{"compound": "orthorhombic NdGeSi", "space_group": "Imma, orthorhombic", "system": "-1.5% biaxial strain in the (001) plane", "method": "PBE", "remark": "doubtful", "DOS near E_F (about ±0.2 eV) [states/eV per atom]": 1.300, "spin polarization ratio near the Fermi energy [%]": 65.46, "strain energy per atom [meV atom⁻¹]": 1.013}
{"compound": "orthorhombic Ni2GeSi", "space_group": "Pmn21, orthorhombic", "system": "+2.4% uniaxial strain along [001]", "method": "PBE", "unit cell dimension a [Å]": 3.340, "b-axis length [Å]": 5.334, "unit cell dimension c [Å]": 5.879, "ρ_calc [g/cm^3]": 6.917, "average nearest-neighbor distance [Å]": 2.329, "shortest center-to-vertex distance in the Ge coordination polyhedron [Å]": 2.371}
{"compound": "tetragonal NiScInO4", "space_group": "I4mm, tetragonal", "system": "on the lattice of LaScNiO4", "method": "PBEsol", "average nearest-neighbor distance [Å]": 1.994, "first-shell ⟨d⟩ at the In site [Å]": 2.072}
{"compound": "trigonal GeZnO2", "space_group": "P3m1, trigonal", "method": "LDA", "conduction-band effective mass [m_e]": 0.49}
{"compound": "tetragonal TiZrSr2O6", "space_group": "I4/m, tetragonal", "system": "+0.5% uniaxial strain along [001]", "method": "r2SCAN", "calculated E_gap [eV]": 3.1}
{"compound": "Sn3SiC4", "space_group": "P-43m", "system": "-0.75% biaxial strain in the (001) plane", "method": "PBEsol", "V/N [A^3/atom]": 14}
{"compound": "monoclinic CuTe2I", "space_group": "P21/c, monoclinic", "method": "r2SCAN+D3(BJ)", "conduction-band effective mass [m_e]": 0.76}
{"compound": "rhombohedral Hg5STe4", "space_group": "R3m, rhombohedral", "method": "SCAN", "remark": "doubtful: it includes the strain energy of another functional's geometry", "formation enthalpy [eV/atom]": -0.1}
{"compound": "rhombohedral LuLiK2Cl6", "space_group": "R-3m, rhombohedral", "method": "WC", "calculated E_g^dir [eV]": 4.982}
{"compound": "trigonal SnZrSSe3", "space_group": "P3m1, trigonal", "method": "LDA", "calculated E_g^dir [eV]": 0.861}
{"compound": "wurtzite CdSe", "system": "+1% uniaxial strain along [0001]", "method": "bond-order (force field)", "lowest ω_opt(Γ) (< 0 if imaginary) [cm^-1]": 56.08}
{"compound": "monoclinic PtCoTi2Zr2", "space_group": "C2/m, monoclinic", "system": "+2% biaxial strain in the (100) plane, other dimensions held", "method": "EAM (force field)", "strain energy per atom [meV atom⁻¹]": 12.56, "mean in-plane stress (negative in compression) [GPa]": 5.446}
{"compound": "In4AlGaSe6", "system": "sheet", "method": "PBEsol", "formation enthalpy [eV/atom]": -0.5}
{"compound": "trigonal Nb2ZrN3", "space_group": "P-3m1, trigonal", "method": "PET-OMAD-S (machine-learned potential)", "formation enthalpy [eV/atom]": -1.4}
{"compound": "fluorite CdF2", "space_group": "Fm-3m, cubic", "system": "on the lattice of CaF2", "method": "HSE06", "calculated E_g^dir [eV]": 5.714, "observed": "unstrained CdF2 (Fm-3m): smallest direct gap = 8.4 eV"}
{"compound": "monoclinic ZrGeSi2O8", "space_group": "C2/m, monoclinic", "system": "at 8 GPa", "method": "r2SCAN", "remark": "doubtful", "conduction-band effective mass [m_e]": 1.14}
{"compound": "rutile SnO2", "space_group": "P42/mnm", "system": "-1% biaxial strain in the (110) plane", "method": "SevenNet-0 (machine-learned potential)", "remark": "without LO-TO splitting", "highest phonon wavenumber at q = 0 (without LO–TO splitting) [cm^-1]": 722, "observed": "unstrained SnO2 (rutile, P42/mnm): highest zone-centre phonon = 782 cm⁻¹ (single crystal, B2g)"}
{"compound": "tetragonal ZrOTe", "space_group": "I-4m2, tetragonal", "method": "PBEsol", "ρ_calc [g/cm^3]": 6.035, "average nearest-neighbor distance [Å]": 2.369, "unit cell dimension a [Å]": 5.308, "unit cell dimension c [Å]": 9.174, "⟨d⟩ from the Te site to its 3 NNs [Å]": 2.733}
{"compound": "trigonal GaSb2P2As", "space_group": "P3m1, trigonal", "method": "PBE", "remark": "doubtful: it relaxed to a cell whose proportions differ from the given one's by over 8%", "DOS near E_F (about ±0.2 eV) [states/eV per atom]": 0.201}
{"compound": "orthorhombic Pb4C3Ge", "space_group": "Amm2, orthorhombic", "system": "-1% biaxial strain in the (010) plane", "method": "PET-MAD-S 1.6 (machine-learned potential)", "V/N [A^3/atom]": 22}
{"compound": "1T-HfS2", "space_group": "P-3m1, trigonal", "method": "HSE03", "calculated E_gap [eV]": 1.4, "observed": "band gap = 2.0 eV (1T layered)"}
{"compound": "tetragonal SnHfPb2O6", "space_group": "P4/mmm, tetragonal", "system": "at 8 GPa", "method": "LDA", "calculated E_gap [eV]": 2.5}
{"compound": "monoclinic AgLiNa6S4", "space_group": "C2/m, monoclinic", "method": "PET-OMat-S (machine-learned potential)", "K_0 [GPa]": 28}
{"compound": "NaCl-type ScS", "method": "MACE-MPA-0 (machine-learned potential)", "V/N [A^3/atom]": 18, "observed": "volume = 17.23 Å³/atom (diffraction)"}
{"compound": "monoclinic Ge2Si3", "space_group": "C2/m, monoclinic", "system": "-1.2% biaxial strain in the (001) plane", "method": "PET-OMAD-S (machine-learned potential)", "V/N [A^3/atom]": 21}
{"compound": "AlGaTe2", "system": "sheet", "method": "PBE0@PBE", "remark": "doubtful", "electron affinity [eV]": 3.1}
{"compound": "rhombohedral AlInAsSb", "space_group": "R3m, rhombohedral", "method": "PET-MAD-S 1.6 (machine-learned potential)", "K_0 [GPa]": 52}
{"compound": "hexagonal CrRuCN", "space_group": "P63mc, hexagonal", "system": "at 2.5 GPa", "method": "r2SCAN", "DOS near E_F (about ±0.2 eV) [states/eV per atom]": 0.666}
{"compound": "tetragonal BiBaO2Br", "space_group": "I4mm, tetragonal", "method": "WC", "calculated E_g^dir [eV]": 2.301}
{"compound": "Cd8S7Se", "space_group": "P3m1", "method": "PBE", "calculated E_g^dir [eV]": 0.875}
{"compound": "monoclinic Ti2CN", "space_group": "Cm, monoclinic", "method": "PBE", "remark": "doubtful: it includes the strain energy of another functional's geometry", "formation enthalpy [eV/atom]": -1.3}
{"compound": "TaW", "space_group": "Pm-3m", "method": "PET-OMat-S (machine-learned potential)", "ΔE relative to the Cmmm configuration [meV atom⁻¹]": -29.78}